Within PET-OMAD-S (machine-learned potential), KLiTe (space group P4/nmm) is found to have a shear modulus (Hill average) of 12.13 GPa, a Young's modulus (Hill average) of 30.15 GPa, an elastic constant C11 of 38.81 GPa, an elastic constant C12 of 7.94 GPa, an elastic constant C13 of 13.34 GPa and an elastic constant C33 of 29.28 GPa. Within PET-OMAD-S (machine-learned potential), TiCu₂Al (space group Fm-3m) is found to have a shear modulus (Hill average) of 50.45 GPa, a Young's modulus (Hill average) of 134.2 GPa, an elastic constant C11 of 157.5 GPa, an elastic constant C12 of 118.7 GPa, an elastic constant C44 of 93.63 GPa and a Poisson's ratio (Hill average) of 0.330. GaB2P3 (space group P3m1) was studied in PET-MAD-S 1.6 (machine-learned potential), where its shear modulus (Hill average) equals 97.25 GPa, its Young's modulus (Hill average) equals 232.2 GPa, its elastic constant C11 equals 248.1 GPa, its elastic constant C12 equals 50.11 GPa, its elastic constant C13 equals 56.47 GPa and its elastic constant C33 equals 324.8 GPa. Within PET-OMAD-S (machine-learned potential), Ca2N (space group R-3m) is found to have a shear modulus (Hill average) of 12.26 GPa, a Young's modulus (Hill average) of 30.14 GPa, an elastic constant C11 of 100.8 GPa, an elastic constant C12 of 26.45 GPa, an elastic constant C13 of -0.83 GPa and an elastic constant C33 of 9.58 GPa. Within DFT-PBEsol, FeAs2 (space group Pnnm) is found to have a shear modulus (Hill average) of 122.8 GPa, a Young's modulus (Hill average) of 293.4 GPa, a Poisson's ratio (Hill average) of 0.194, a longitudinal speed of sound in a polycrystal of 6.466 km/s and a transverse speed of sound in a polycrystal of 3.983 km/s. As measured, ZnS (F-43m) has a shear modulus of 31.5 GPa (sphalerite, 298 K, isotropic average), a Young's modulus of 74.5 GPa (zinc blende), a C11 of 106.7 GPa (zincblende), a C12 of 65.3 GPa (single crystal, 300 K) and a C44 of 44.8 GPa (zincblende). Within DFT-PBEsol, sphalerite (zinc monosulfide) is found to have a shear modulus (Hill average) of 34.55 GPa, a Young's modulus (Hill average) of 90.60 GPa, an elastic constant C11 of 107.9 GPa, an elastic constant C12 of 66.10 GPa and an elastic constant C44 of 48.40 GPa. Within PET-OMAD-S (machine-learned potential), BaGeF₆ (barium fluorogermanate) (space group R-3m) is found to have a shear modulus (Hill average) of 24.96 GPa, a Young's modulus (Hill average) of 64.92 GPa, an elastic constant C11 of 90.98 GPa, an elastic constant C12 of 38.28 GPa, an elastic constant C13 of 27.92 GPa and an elastic constant C33 of 119.0 GPa. In₂PAs (space group I-42d) was studied in DFT (LDA), where its shear modulus (Hill average) equals 30.66 GPa, its Young's modulus (Hill average) equals 79.57 GPa, its elastic constant C11 equals 92.02 GPa, its elastic constant C12 equals 52.16 GPa, its elastic constant C13 equals 52.35 GPa and its elastic constant C33 equals 91.81 GPa. Within DFT-PBEsol, InGaN₂ (space group R3m) (+1% uniaxial strain along [0001]) is found to have a shear modulus (Hill average) of 70.52 GPa, a Young's modulus (Hill average) of 183.1 GPa, an elastic constant C11 of 260.3 GPa, an elastic constant C12 of 98.49 GPa, an elastic constant C13 of 82.63 GPa and an elastic constant C33 of 316.9 GPa. In the lab, BeTe (F-43m) shows a C11 of 89 GPa (film, Raman frequencies of folded acoustic phonons). Within DFT (LDA), BeTe (beryllium telluride) (space group F-43m) is found to have a shear modulus (Hill average) of 43.53 GPa, a Young's modulus (Hill average) of 106.7 GPa, an elastic constant C11 of 107.2 GPa, an elastic constant C12 of 43.31 GPa, an elastic constant C44 of 53.56 GPa and a Poisson's ratio (Hill average) of 0.225. Within DFT-PBEsol, HgAl₂Se₄ (space group I-4) (on the lattice of HgAl2S4) is found to have a shear modulus (Hill average) of 21.91 GPa, a Young's modulus (Hill average) of 59.63 GPa, an elastic constant C11 of 94.10 GPa, an elastic constant C12 of 50.65 GPa and an elastic constant C13 of 67.04 GPa. Within PET-MAD-S 1.6+D3(BJ) (machine-learned potential), ZnGeN₂ (zinc germanium dinitride) (space group R-3m) is found to have a shear modulus (Hill average) of 111.2 GPa, a Young's modulus (Hill average) of 286.4 GPa, an elastic constant C11 of 458.8 GPa, an elastic constant C12 of 152.9 GPa, an elastic constant C13 of 90.85 GPa and an elastic constant C33 of 444.7 GPa. CaNiCl₃ (space group Pm-3m) was studied in MACE-MPA-0 (machine-learned potential), where its shear modulus (Hill average) equals 9.75 GPa, its Young's modulus (Hill average) equals 27.55 GPa, its elastic constant C11 equals 74.82 GPa, its elastic constant C12 equals 41.99 GPa, its elastic constant C44 equals 6.78 GPa and its Poisson's ratio (Hill average) equals 0.413. SnGeSSe (space group R3m) was studied in DFT-PBEsol, where its shear modulus (Hill average) equals 30.36 GPa, its Young's modulus (Hill average) equals 75.52 GPa, its elastic constant C11 equals 104.6 GPa, its elastic constant C12 equals 25.38 GPa, its elastic constant C13 equals 34.11 GPa and its elastic constant C33 equals 58.48 GPa. Within PET-OMat-S (machine-learned potential), Al₃P₂N (space group Cmc2₁) is found to have a shear modulus (Hill average) of 58.68 GPa, a Young's modulus (Hill average) of 148.8 GPa, a highest zone-centre vibration of the computed cell of 612.3 cm⁻¹, an energy of mixing from AlN and AlP in the P63mc structure of 106.1 meV/atom, a Poisson's ratio (Hill average) of 0.268 and a Vickers hardness (empirical estimate) of 8.860 GPa. rock-salt barium monosulfide (space group Fm-3m) was studied in DFT-PBE, where its shear modulus (Hill average) equals 24.49 GPa, its Young's modulus (Hill average) equals 61.48 GPa, its elastic constant C11 equals 90.44 GPa, its elastic constant C12 equals 17.62 GPa, its elastic constant C44 equals 18.68 GPa and its highest zone-centre vibration of the computed cell equals 171.2 cm⁻¹. Within PET-OMAD-S (machine-learned potential), SrHgO₂ (space group R-3m) is found to have a shear modulus (Hill average) of 15.69 GPa, a Young's modulus (Hill average) of 43.31 GPa, an elastic constant C11 of 74.75 GPa, an elastic constant C12 of 33.26 GPa, an elastic constant C13 of 49.35 GPa and an elastic constant C33 of 187.8 GPa. Experiment gives CdTe (F-43m) a shear modulus of 14.2 GPa. Experiment gives CdTe (cubic, F-43m) a Young's modulus of 36.52 GPa. Within bond-order (force field), wurtzite CdTe (space group P63mc) is found to have a shear modulus (Hill average) of 15.79 GPa, a Young's modulus (Hill average) of 41.48 GPa, an elastic constant C11 of 59.35 GPa, an elastic constant C12 of 27.77 GPa, an elastic constant C13 of 23.81 GPa and an elastic constant C33 of 63.63 GPa. B2 LiMg (space group Pm-3m) was studied in PET-OMAD-S (machine-learned potential), where its shear modulus (Hill average) equals 15.37 GPa, its Young's modulus (Hill average) equals 38.32 GPa, its elastic constant C11 equals 33.46 GPa, its elastic constant C12 equals 21.09 GPa, its elastic constant C44 equals 27.78 GPa and its Poisson's ratio (Hill average) equals 0.247. Within DFT-PBEsol, LiAgIn2Te4 (space group I-4) is found to have a shear modulus (Hill average) of 12.16 GPa, a Young's modulus (Hill average) of 32.54 GPa, a highest zone-centre vibration of the computed cell of 325.8 cm⁻¹, an energy of mixing from AgInTe2 and LiInTe2 in the I-42d structure of 0.644 meV/atom, a Poisson's ratio (Hill average) of 0.338 and a longitudinal speed of sound in a polycrystal of 3.025 km/s. Within DFT-PBEsol, CsAu (caesium auride) (space group Pm-3m) (+0.8% biaxial strain in the (110) plane) is found to have a shear modulus (Hill average) of 8.00 GPa, a Young's modulus (Hill average) of 20.24 GPa, an energy relative to the unstrained cell of 0.330 meV/atom, a mean in-plane stress, positive in tension of 0.197 GPa and a Poisson's ratio (Hill average) of 0.265. Na₄I₃F (space group Pm-3m) was studied in DFT-PBEsol, where its shear modulus (Hill average) equals 10.09 GPa, its Young's modulus (Hill average) equals 25.63 GPa, its highest zone-centre vibration of the computed cell equals 174.9 cm⁻¹, its Poisson's ratio (Hill average) equals 0.270, its longitudinal speed of sound in a polycrystal equals 3.042 km/s and its transverse speed of sound in a polycrystal equals 1.709 km/s. Within PET-MAD-S 1.6 (machine-learned potential), Al₄P₃As (space group R3m) is found to have a shear modulus (Hill average) of 45.39 GPa, a Young's modulus (Hill average) of 113.7 GPa, an elastic constant C11 of 146.3 GPa, an elastic constant C12 of 46.71 GPa, an elastic constant C13 of 36.72 GPa and an elastic constant C33 of 156.7 GPa. Within SevenNet-l3i5 (machine-learned potential), WNbC (space group R3m) is found to have a shear modulus (Hill average) of 61.00 GPa, a Young's modulus (Hill average) of 166.7 GPa, an elastic constant C11 of 277.0 GPa, an elastic constant C12 of 160.1 GPa, an elastic constant C13 of 171.5 GPa and an elastic constant C33 of 319.9 GPa.